Calculated properties

Task: estimate the DFT (r2SCAN) result for In2AlN3 in P-3m1.
Answer: lattice constant a 3.150 Å, lattice constant c 7.807 Å, density 7.390 g/cm³, mean distance to the nearest neighbour 2.204 Å, shortest distance from N to its first shell of neighbours 2.125 Å and longest distance from N to its first shell of neighbours 2.311 Å

Q: What does DFT (r2SCAN) give for In3AlAs3Sb in Pmm2 (remark: doubtful: the gap is so narrow that the bands may be inverted)?
A: The mean electron effective mass is 0.03 electron masses.

Task: estimate the r2SCAN-L result for CoIr₄ in R3̄m.
Answer: net magnetic moment 0.4 μB per atom

Q: What does DFT (r2SCAN) give for CuLuY₂ in P4/mmm (on the lattice of LaY2Cu)?
A: The mean distance to the nearest neighbour is 3.151 Å and the mean distance from the Lu site to its 12 nearest neighbours is 3.678 Å.

Q: What does r2SCAN+D3(BJ) give for ordered LiAlSe₁.₅Te₀.₅ in C2 (remark: doubtful: it includes the strain energy of another functional's geometry)?
A: The formation energy is -1.1 eV per atom.

Task: estimate the MACE-MPA-0 (machine-learned potential) result for Al₂FeMn in P4/mmm.
Answer: lowest optical phonon at the zone centre (negative if imaginary) 182.6 cm⁻¹

Q: What does B1WC give for GeN₄Y₂Zn in I4̄ (on the lattice of Sc2ZnGeN4)?
A: The computed band gap is 3.6 eV.

Q: What does DFT (LDA) give for Ge₂HfO₈Pb in Pmmm?
A: The computed smallest direct gap is 0.452 eV.

Q: What does hybrid DFT (HSE06) give for PdSn₂ in Fm3̄m (-1.5% uniaxial strain along [001])?
A: The density of states within about 0.2 eV of the Fermi level is 0.322 states/eV per atom, the mean Fermi velocity is 11.48 10⁵ m/s, the energy relative to the unstrained cell is 0.499 meV/atom and the uniaxial stress, positive in tension is -0.681 GPa.

Task: estimate the rVV10 result for HfSe₆TaTi in P3m1.
Answer: formation energy -1.0 eV per atom

Q: What does DFT-PBEsol give for CdMgS₃Zn in P6₃mc?
A: The mean electron effective mass is 0.17 electron masses.

Task: estimate the DFT-PBEsol result for C₂NVZr₂ in I4/mmm.
Answer: transverse speed of sound in a polycrystal 5.112 km/s and elastic Debye temperature 747.7 K

Task: estimate the DFT (r2SCAN) result for CaLaPdCu in Amm2.
Answer: lattice constant a 4.407 Å, lattice constant b 4.051 Å, lattice constant c 10.99 Å, density 5.909 g/cm³ and mean distance to the nearest neighbour 2.888 Å

Task: estimate the AM05 result for Ga3AlP4 in R3m (-0.8% uniaxial strain along [0001]).
Answer: computed band gap 1.5 eV

Task: estimate the SG4 result for orthorhombic barium disilicide in Pnma (-0.8% biaxial strain in the (010) plane).
Answer: volume 27 Å³ per atom
Experiment gives unstrained BaSi2 (Pnma) a volume of 29.03 Å³/atom (diffraction).

Q: What does GFN1-xTB (tight binding) give for CGe₂Si₄Sn in Cm?
A: The lowest optical phonon at the zone centre (negative if imaginary) is -43.79 cm⁻¹.

Q: What does SevenNet-l3i5 (machine-learned potential) give for FHLa₂SSe in P6̄m2 (2 + 2 superlattice)?
A: The formation energy is -2.3 eV per atom.

Task: estimate the DFT-PBEsol result for In2GaAlAs4 in P3m1 (remark: without LO-TO splitting).
Answer: highest zone-center phonon frequency 348 cm⁻¹

Q: What does HSE12 give for CaPd2Zn2 in I4/mmm?
A: The lowest optical phonon at the zone centre (negative if imaginary) is 75.52 cm⁻¹.

Task: estimate the MACE-MPA-0 (machine-learned potential) result for Na3TeF in Pm-3m (-2.4% biaxial strain in the (001) plane).
Answer: energy relative to the unstrained cell 6.221 meV/atom and mean in-plane stress, positive in tension -1.962 GPa

Q: What does DFT (r2SCAN) give for CuNbO₃ in C2/m (+1.6% biaxial strain in the (001) plane) (remark: without LO-TO splitting)?
A: The highest zone-center phonon frequency is 888 cm⁻¹.

Q: What does GFN1-xTB (tight binding) give for In2GaAlP4 in Pm?
A: The volume is 24 Å³ per atom.

Task: estimate the MACE-MPA-0 (machine-learned potential) result for LaRu₂Sn₂Sr in P4mm.
Answer: volume 26 Å³ per atom

Task: estimate the DFT (r2SCAN) result for Ge₂Hf₆Ni in P6̄2m (-1% uniaxial strain along [0001]).
Answer: lowest optical phonon at the zone centre (negative if imaginary) 97.50 cm⁻¹